* beta1-NiZn: PBE volume per atom 12 Å^3/atom [lab value: volume 12.19 Å³/atom (diffraction)]